First-principles data

tetragonal Ir2CaSi2 in No. 139, (001) surface plane, another cut of the same face by r2SCAN+rVV10 -> surface energy 1.59 J/m²
cubic In2RhLi in No. 225, (111) surface plane by r2SCAN+rVV10 -> surface energy 1.11 J/m²
Sr2CuO2Br in R-3m, (0001) surface, another cut by DFT-r2SCAN (remark: may be polar) -> surface energy 1.42 J/m²
Si-I by DFT-HSE06 -> computed band gap 1.14 eV; vs experiment: band gap 1.12 eV (adamantine, 300 K)
SrCo2Ge2 in I4/mmm by r2SCAN+rVV10 -> volume 17.6 Å³ per atom
cubic Cu26Pt in No. 225 by DFT-r2SCAN -> shear modulus 56 GPa, Young's modulus 151 GPa
CsCl-type AuSc, (110) surface plane by DFT-r2SCAN -> surface energy 1.22 J/m²
behierite (TaBO4) by GW (G0W0@r2SCAN) -> computed band gap 5.62 eV
wurtzite GaN in No. 186, Zn_Ga center by the study of a defect in HSE06 (on r2SCAN's structures) -> defect's acceptor level by HSE06, above the valence-band top 0.58 eV, defect's deepest level by HSE06, from the nearer band edge 0.58 eV
Ca2Ir2Cd in Immm by DFT-r2SCAN -> formation energy -0.41 eV per atom
SrAlGeH in P3m1 by DFT-HSE06 -> computed band gap 1.21 eV
TiSi31 in I-43m, (310) surface by DFT-r2SCAN (remark: may be polar) -> surface energy 1.53 J/m²
MgOs3B4 in Cmcm by r2SCAN+rVV10 -> volume 10.4 Å³ per atom; vs experiment: volume 10.53 Å³/atom (diffraction)
antiperovskite SnBa3O, (110) surface plane, another cut of the same face by r2SCAN+rVV10 -> surface energy 0.99 J/m²
rhombohedral PdLu8Na7S16 in No. 160 by DFT-PBEsol -> shear modulus 30 GPa, Young's modulus 73 GPa
rhombohedral AuBa2O2I in No. 166 by r2SCAN+rVV10 -> computed least direct gap 2.42 eV
trigonal AlGa15N16 in No. 156 by r2SCANh -> computed band gap with spin-orbit coupling 3.26 eV, density 6.00 g/cm³, energy above competing phases 1 meV/atom
orthorhombic AlIr2Y2 in No. 71, (001) surface plane by DFT-r2SCAN -> surface energy 1.27 J/m²
LiSc2Tc in Fm-3m by DFT-r2SCAN -> magnetic moment 0.00 μB per atom
monoclinic Zr2ON2 in No. 12 by DFT-HSE06 -> computed least direct gap 3.15 eV
cubic Zn16S15F in No. 217 by DFT-r2SCAN -> density 4.14 g/cm³, energy above competing phases 73 meV/atom, cohesive energy 3.12 eV/atom, states at Fermi level 0.20 per eV per atom
tetragonal AlZn3 in No. 139, (213) surface plane by r2SCAN+rVV10 -> surface energy 0.94 J/m²
rhombohedral CuSr2O2Cl in No. 166 by r2SCAN+rVV10 -> volume 20.9 Å³ per atom; vs experiment: CuSr2O2Cl (P3121): volume 21.34 Å³/atom (diffraction)
rock-salt CaS in Fm-3m by DFT-r2SCAN -> density 2.59 g/cm³, energy above competing phases -399 meV/atom, cohesive energy 4.98 eV/atom; vs experiment: density 2.58 g/cm³ (oldhamite, specific gravity), cohesive energy 219.1 kcal/mol (rock salt)